Simulation summary

Q: What does r2SCAN meta-GGA give for ordered Sc0.4Ga0.2Al0.4N (space group No. 160)?
A: The electron effective mass is 0.47 electron masses.

Task: estimate the B1WC result for ordered Na0.5Li0.5RbS (space group No. 5).
Answer: calculated smallest direct gap 2.916 eV

Q: What does r2SCAN meta-GGA give for R-Nb2O5 (space group C2/m)?
A: The calculated smallest direct gap is 3.312 eV.
In experiments on Nb2O5 (orthorhombic, Pbam), the band gap is 3.5 eV.

Q: What does DSH give for Cs2SbOCl5 (space group I4mm)?
A: The calculated band gap is 5.10 eV.

Q: What does r2SCAN meta-GGA give for SnHfScN (space group No. 186)?
A: The density of states within about 0.2 eV of the Fermi level is 0.373 states/eV per atom.

Task: estimate the r2SCAN meta-GGA result for MAX-phase niobium gallium carbide (under biaxial strain of -1.5% in the (0001) plane).
Answer: lattice constant a 3.091 Å, lattice constant c 13.75 Å, density 7.813 g/cm³, mean distance to the nearest neighbour 2.339 Å, shortest distance from C to its first shell of neighbours 2.176 Å and longest distance from C to its first shell of neighbours 2.176 Å
When unstrained Nb2GaC (H phase (Cr2AlC type), P63/mmc) is measured, a = 3.13 Å. When unstrained Nb2GaC (P63/mmc) is measured, the density is 7.73 g/cm³.

Q: What does r2SCAN meta-GGA give for InSiTe3 (space group No. 162) (under biaxial strain of +1.6% in the (0001) plane)?
A: The calculated smallest direct gap is 0.993 eV.

Task: estimate the r2SCAN-L result for SnZrScN (space group No. 164) (at the lattice parameters of ScTiSnN).
Answer: density of states within about 0.2 eV of the Fermi level 0.321 states/eV per atom

Q: What does MACE-MPA-0 (machine-learned potential) give for TiV3O6 (space group R3)?
A: The volume is 10.8 Å³ per atom.

Q: What does r2SCAN+D3(BJ)-ATM give for ZnSc2GeO6 (space group No. 146) (+3.6% shear deformation between [11-20] and [1-100])?
A: The mean electronic relative permittivity is 4.283 and the long-wavelength refractive index (mean over directions) is 2.070.

Task: estimate the PET-OMat-S (machine-learned potential) result for ordered HfIn0.5Ga0.5 (space group No. 123) (remark: without LO-TO splitting).
Answer: highest zone-center phonon 201 cm⁻¹

Q: What does r2SCAN+D3(BJ)-ATM give for α-silicon nitride (space group No. 159) (+4.5% shear deformation between [0001] and [11-20])?
A: The mean electronic relative permittivity is 4.027 and the long-wavelength refractive index (mean over directions) is 2.007.
In the lab, unstrained Si3N4 (amorphous) shows an electronic permittivity of 3.8. In the lab, unstrained Si3N4 (α, P31c) shows a refractive index of 2.1 (single crystal).

Q: What does HSEsol give for α-PbO2-type germania (space group No. 60) (under biaxial strain of +0.75% in the (001) plane)?
A: The calculated smallest direct gap is 3.801 eV.
Experimentally, unstrained GeO2 (rutile, P42/mnm) has a band gap of 4.68 eV (10 K, optical absorption).

Q: What does HSE12s give for RuTaGe (space group No. 187) (remark: without LO-TO splitting)?
A: The highest zone-center phonon is 279 cm⁻¹.

Q: What does PET-OMat-S+D3(BJ) (machine-learned potential) give for ordered Mg0.5Zn0.5Se (space group No. 33)?
A: The shear modulus (Hill average) is 19.80 GPa, the Young's modulus (Hill average) is 53.12 GPa, the highest zone-centre vibration of the computed cell is 303.8 cm⁻¹, the Poisson's ratio (Hill average) is 0.341, the longitudinal speed of sound in a polycrystal is 4.407 km/s and the transverse speed of sound in a polycrystal is 2.162 km/s.

Q: What does HSE06 hybrid DFT give for Bi2SO6 (space group No. 68)?
A: The calculated band gap is 3.70 eV.

Q: What does DFT-LDA give for ordered CdS0.6Te0.4 (space group No. 119) (remark: without LO-TO splitting)?
A: The highest zone-center phonon is 287 cm⁻¹.

Q: What does rSCAN give for Sr3CaSO3 (space group Pm-3m)?
A: The formation energy is -2.60 eV per atom.

Q: What does HSE06 hybrid DFT give for Pt2PdSb2 (space group No. 166) (+1% uniaxial deformation along [1-100])?
A: The density of states within about 0.2 eV of the Fermi level is 0.320 states/eV per atom, the energy relative to the unstrained cell is 0.345 meV/atom and the uniaxial stress, positive in tension is 0.630 GPa.

Task: estimate the r2SCAN meta-GGA result for SnGe2STe2 (space group No. 156).
Answer: volume 27.3 Å³ per atom

Task: estimate the BEEF-vdW result for half-Heusler PdTiGe.
Answer: volume 17.9 Å³ per atom
As measured, PdTiGe (P-62m) has a volume of 15.52 Å³/atom (293 K, diffraction).

Task: estimate the DFT (PBEsol) result for Ni2CuMo (space group No. 25).
Answer: bulk modulus 229 GPa

Q: What does DFT-LDA give for CuYTe2 (space group R3m)?
A: The formation energy is -0.58 eV per atom.

Task: estimate the AFQMC result for sodium azide (space group No. 12).
Answer: cohesive energy 3.939 eV/atom

Q: What does r2SCAN meta-GGA give for InCuSn2 (space group No. 123) (remark: doubtful)?
A: The mean Fermi velocity is 11.04 10⁵ m/s.

Q: What does DFT (PBEsol) give for Ba2Li2CoO2Se2 (space group I4/mmm)?
A: The elastic constant C13 is 42.43 GPa, the elastic constant C33 is 89.96 GPa, the elastic constant C44 is 42.20 GPa, the largest spin moment on one atom is 1.895 μB, the Poisson's ratio (Hill average) is 0.249 and the longitudinal speed of sound in a polycrystal is 4.561 km/s.

Q: What does r2SCAN meta-GGA give for strontium peroxide (space group No. 71)?
A: The volume is 15.2 Å³ per atom.
As measured, SrO2 (I4/mmm) has a volume of 13.76 Å³/atom (diffraction).

Task: estimate the DFT (PBEsol) result for ZnCo2Nb (space group No. 225) (under biaxial strain of +2.4% in the (001) plane).
Answer: density of states within about 0.2 eV of the Fermi level 0.730 states/eV per atom, mean Fermi velocity 2.300 10⁵ m/s, spin polarisation near the Fermi level 22.97 %, largest spin moment on one atom 0.425 μB, energy relative to the unstrained cell 6.815 meV/atom and mean in-plane stress, positive in tension 3.836 GPa

Task: estimate the DFT (PBEsol) result for RbCdSbBr3Cl3 (space group P1) (+0.8% uniaxial strain along [100]) (remark: without LO-TO splitting).
Answer: highest zone-center phonon 225 cm⁻¹

Task: estimate the r2SCAN meta-GGA result for Sn5PbSiO8 (space group Imm2).
Answer: volume 18.7 Å³ per atom

Task: estimate the SOGGA11 result for famatinite-type In0.75Ga0.25As.
Answer: formation energy -0.18 eV per atom

Q: What does HSE06 hybrid DFT give for Bi4PtPd3Gd4 (space group No. 215)?
A: The magnetic moment is 2.33 μB per atom.